First-principles data

Task: estimate the SevenNet-0+D3(BJ) (machine-learned potential) result for F5 Gd1 Sr1 in P4/mmm.
Answer: elastic constant C44 47.47 GPa, Poisson's ratio (Hill average) 0.290, longitudinal speed of sound in a polycrystal 4.894 km/s, transverse speed of sound in a polycrystal 2.659 km/s and elastic Debye temperature 370.4 K

Experiment gives TaC (Fm-3m) a bulk modulus of 330 GPa (298 K, isothermal).
Q: What does HSE06 give for WC-type TaC in P-6m2?
A: The bulk modulus is 315 GPa.

Q: What does TPSS give for VS in F-43m?
A: The net magnetic moment is 1.19 μB/atom.

Task: estimate the GGA-PBEsol result for Co3 Ni2 Pt1 W2 in Pmm2 (+1.5% strain along [001], no Poisson relaxation).
Answer: density of states within about 0.2 eV of the Fermi level 0.807 states/eV per atom, energy relative to the unstrained cell 3.458 meV/atom and uniaxial stress, positive in tension 5.933 GPa

Q: What does r²SCAN give for Ba2ScAl3O8 in P3?
A: The mean electron effective mass is 0.48 m_e.

As measured, Pt2 Sn3 (P63/mmc) has a volume of 21.08 Å³/atom (diffraction).
Q: What does GGA-PBEsol give for Pt2 Sn3 in P21/m?
A: The volume is 22.3 Å³/atom.

Task: estimate the HSE06 result for Br2 Cl4 Hf1 Na2 in C2/m.
Answer: calculated band gap 5.11 eV

Q: What does B3PW91 give for Ni1 Pt2 Si3 Ti3 in P3m1 (under uniaxial strain of -1% in the [11-20] direction)?
A: The calculated band gap is 1.75 eV.

Task: estimate the SevenNet-l3i5+D3(BJ) (machine-learned potential) result for S3 Zr1 in Cmcm (under uniaxial strain of +1.5% in the [001] direction).
Answer: energy relative to the unstrained cell 1.209 meV/atom and uniaxial stress, positive in tension 1.249 GPa

Task: estimate the LDA result for Ba1 Mg1 O2 in P4/mmm.
Answer: bulk modulus 101 GPa

Task: estimate the LDA result for O1 Pb2 S1 in Pmma (at the lattice parameters of Ba2SO).
Answer: calculated band gap 0.00 eV

Q: What does LDA give for VCrPt6 in P4/mmm (+1.5% biaxial strain in the (001) plane, other dimensions held)?
A: The calculated band gap is 0.00 eV.